Calculated properties

formula, symmetry, case, expt., theory, result
Nb4Ni4SiGe3, I4mm, -, -, HSE, "near-Fermi-level density of states (DOS, window half-width ≈ 0.4 eV) 0.564 states/eV per atom"
Ca8CoPt, "Fm-3m, #225", -, -, WC, "near-Fermi-level density of states (DOS, window half-width ≈ 0.4 eV) 0.802 states/eV per atom"
YMn2Ge2, "I4/mmm, #139", -, "ordered moment 2.23 μB (for Mn, 2 K, neutron powder diffraction)", BEEF-vdW, "near-Fermi-level density of states (DOS, window half-width ≈ 0.4 eV) 0.609 states/eV per atom; spin polarisation near the Fermi level -19.00 %; largest atomic spin magnetic moment 2.236 μ_B"
Cd3In2GaBi3S3, "Cm, #8", on the lattice of Cd3In2GaSb3S3, -, r2SCAN+D3(BJ)+SOC, "near-Fermi-level density of states (DOS, window half-width ≈ 0.4 eV) 0.052 states/eV per atom"
A15 Mo3Al, "Pm-3n, #223", -, -, DFT-LDA, "near-Fermi-level density of states (DOS, window half-width ≈ 0.4 eV) 0.419 states/eV per atom"
ScNi2Si2, Fmmm, -, -, GGA-PBEsol, "near-Fermi-level density of states (DOS, window half-width ≈ 0.4 eV) 0.647 states/eV per atom; Voigt–Reuss–Hill shear modulus 66.33 GPa; VRH-averaged elastic modulus E 174.3 GPa; VRH Poisson's ratio 0.314; v_L (polycrystal) 6.762 km/s; transverse elastic wave velocity in the polycrystal 3.521 km/s"
Sc6ZnHg2Al3, "Cmmm, #65", -, -, DFT-LDA, "near-Fermi-level density of states (DOS, window half-width ≈ 0.4 eV) 0.723 states/eV per atom"
CuAl, "Pm-3m, #221", -, -, HSE, "near-Fermi-level density of states (DOS, window half-width ≈ 0.4 eV) 0.282 states/eV per atom; highest zone-center phonon frequency of the computed cell 308.4 cm-1"